Simulation summary

3R-WS₂ by HSE06 -> theoretical direct band gap 2.32 eV [measured: smallest direct gap = 2.06 eV (3R, 77 K, A exciton transition energy, exciton binding not added)]
trigonal sodium barium lanthanum iodide NaBaLaI₆ (#143) by r2SCAN+rVV10 -> theoretical direct band gap 2.69 eV
monoclinic calcium niobium oxide Ca₂Nb₂O₇ (#9) by HSE06 -> theoretical direct band gap 3.21 eV, crystal density 4.43 g/cm^3 [measured: Ca2Nb2O7 (phase not stated): density = 4.39 g/cm³]
triclinic TiBr₂Cl₄ (#1) by HSE06 -> theoretical direct band gap 2.29 eV
RbZn4P3 (P4/mmm) by HSE06 -> theoretical direct band gap 0.95 eV, crystal density 4.33 g/cm^3, ΔE vs. competing phases -18 meV/atom
monoclinic lithium lanthanum vanadium oxide LiLa₂VO₆ (#14) by HSE06 -> theoretical direct band gap 3.29 eV
NbP3O10 (P21) by r2SCAN -> theoretical direct band gap 3.83 eV
monoclinic InTaOBr₄ (#5) by HSE06 -> theoretical direct band gap 1.90 eV
beta-SnSe by HSE06 -> theoretical direct band gap 0.68 eV [measured: SnSe (orthorhombic layered Pmcn, Pnma): smallest direct gap = 1.05 eV (300 K, polarised white-light reflection/transmission)]
RbZn4As3 (P4/mmm) by HSE06 -> theoretical direct band gap 0.64 eV, crystal density 5.17 g/cm^3, ΔE vs. competing phases -22 meV/atom [measured: band gap = 0.58 eV (polycrystal, Arrhenius fit of intrinsic resistivity above 595 K)]
K3In5Se8 (P422) by HSE06 -> theoretical direct band gap 2.51 eV
rhombohedral Lu₃(BO₃)(CO₃)₃ (#161) by r2SCAN -> theoretical direct band gap 4.99 eV
trigonal lutetium titanium niobium oxide LuTiNbO₆ (#143) by HSE06 -> theoretical direct band gap 5.10 eV, crystal density 6.27 g/cm^3, ΔE vs. competing phases 37 meV/atom
beta-GeTe by HSE06 -> theoretical direct band gap 0.39 eV
monoclinic thallium thorium tin telluride Tl₂ThSnTe₄ (#12) by HSE06 -> theoretical direct band gap 1.24 eV
rhombohedral TlSbO₃ (#148) by HSE06 -> theoretical direct band gap 3.81 eV, crystal density 6.05 g/cm^3
rhombohedral potassium strontium bromide KSrBr₃ (#148) by HSE06 -> theoretical direct band gap 5.81 eV
rhombohedral cesium potassium phosphide CsK₂P₁₁ (#155) by HSE06 -> theoretical direct band gap 2.77 eV
K2(BF4)F (C2/c), no spin by r2SCAN+rVV10 -> theoretical direct band gap 5.94 eV
GaAlF6 (C2/m) by r2SCAN+rVV10 -> theoretical direct band gap 7.35 eV
cubic silver copper titanium selenide AgCu₃TiSe₄ (#215) by HSE06 -> theoretical direct band gap 2.36 eV
tetragonal bismuth cadmium tantalum oxide Bi₂CdTa₂O₉ (#139) by HSE06 -> theoretical direct band gap 3.60 eV
K2HfSe3 (R-3) by HSE06 -> theoretical direct band gap 2.90 eV
orthorhombic potassium thallium copper oxide KTlCu₂O₂ (#44) by HSE06 -> theoretical direct band gap 2.12 eV